Calculated properties

DFT (PBEsol) run on cubic Ni3CoSe4 (space group P-43m) finished: a-axis length = 5.213 Å, ρ_calc = 6.458 g cm⁻³, mean nearest-neighbour distance = 2.290 Å, mean Se–neighbor distance (4 nearest neighbors) = 2.296 Å
r²SCAN+rVV10 run on CdI2-type germanium diiodide finished: a-axis length = 4.226 Å, cell parameter along the c axis = 6.905 Å, ρ_calc = 5.076 g cm⁻³, mean nearest-neighbour distance = 3.002 Å, mean I–neighbor distance (3 nearest neighbors) = 3.002 Å; vs experiment: a = 4.249 Å (CdI2 type)
DFT (r2SCAN) run on tetragonal ZnY3N (space group P4/mmm) finished: a-axis length = 3.520 Å, cell parameter along the c axis = 8.458 Å, ρ_calc = 5.485 g cm⁻³, mean nearest-neighbour distance = 2.581 Å, mean Zn–neighbor distance (8 nearest neighbors) = 3.057 Å
DFT (r2SCAN) run on A15 PtNb3 finished: a-axis length = 5.168 Å, ρ_calc = 11.40 g cm⁻³, mean nearest-neighbour distance = 2.660 Å, mean Nb–neighbor distance (14 nearest neighbors) = 3.003 Å; vs experiment: a = 5.153 Å, density 11.5 g/cm³
DFT (r2SCAN) run on orthorhombic Ir2TaYSb2 (space group Pmn2_1) finished: a-axis length = 4.491 Å, length of lattice vector b = 9.041 Å, cell parameter along the c axis = 6.356 Å, ρ_calc = 11.55 g cm⁻³, mean nearest-neighbour distance = 2.639 Å, mean Y–neighbor distance (10 nearest neighbors) = 3.066 Å
hybrid DFT (HSE06) run on hexagonal CaZnOS (calcium zinc oxysulfide) (space group P6_3mc) finished: a-axis length = 3.758 Å, cell parameter along the c axis = 11.46 Å, ρ_calc = 3.638 g cm⁻³, mean nearest-neighbour distance = 2.118 Å, mean Ca–neighbor distance (3 nearest neighbors) = 2.283 Å; vs experiment: a = 3.757, c = 11.404 Å, density 3.66 g/cm³ (hexagonal, calculated from lattice parameters)
DFT (r2SCAN) run on rhombohedral WB2 (tungsten diboride) (space group R-3m) finished: a-axis length = 3.011 Å, cell parameter along the c axis = 20.97 Å, ρ_calc = 12.43 g cm⁻³, mean nearest-neighbour distance = 1.935 Å, mean W–neighbor distance (10 nearest neighbors) = 2.343 Å; vs experiment: WB2 (hexagonal): density 12.75 g/cm³
hybrid DFT (HSE06) run on BaAlSnH (space group P3m1) finished: a-axis length = 4.587 Å, cell parameter along the c axis = 5.335 Å, ρ_calc = 4.851 g cm⁻³, mean nearest-neighbour distance = 2.218 Å, mean nearest-neighbour distance of Al = 1.723 Å
DFT (r2SCAN) run on trigonal Mo2NbTaC2 (space group P3m1) finished: a-axis length = 3.101 Å, cell parameter along the c axis = 9.519 Å, ρ_calc = 10.26 g cm⁻³, mean nearest-neighbour distance = 2.143 Å, mean Mo–neighbor distance (3 nearest neighbors) = 2.127 Å
DFT (PBEsol) run on cubic Fe3Si (triiron silicide) (space group Pm-3n) finished: a-axis length = 4.439 Å, ρ_calc = 7.425 g cm⁻³, mean nearest-neighbour distance = 2.285 Å, mean Si–neighbor distance (12 nearest neighbors) = 2.482 Å; vs experiment: Fe3Si (Fm-3m): density 7.191 g/cm³ (single crystal, 293 K)
DFT (r2SCAN) run on PtTe (space group P63/mmc) finished: a-axis length = 4.239 Å, cell parameter along the c axis = 5.630 Å, ρ_calc = 12.23 g cm⁻³, mean nearest-neighbour distance = 2.819 Å, mean Pt–neighbor distance (8 nearest neighbors) = 2.821 Å; vs experiment: a = 4.138, c = 5.461 Å (NiAs type)
DFT (r2SCAN) run on ε-Cu3Sn (space group Pmmn) finished: a-axis length = 4.281 Å, length of lattice vector b = 5.476 Å, cell parameter along the c axis = 4.789 Å, ρ_calc = 9.152 g cm⁻³, mean nearest-neighbour distance = 2.609 Å, mean Cu–neighbor distance (12 nearest neighbors) = 2.703 Å; vs experiment: a = 4.32, b = 5.49, c = 4.74 Å (diffraction, on the paper's own axes), density 8.9 g/cm³ (orthorhombic Cu3Ti type)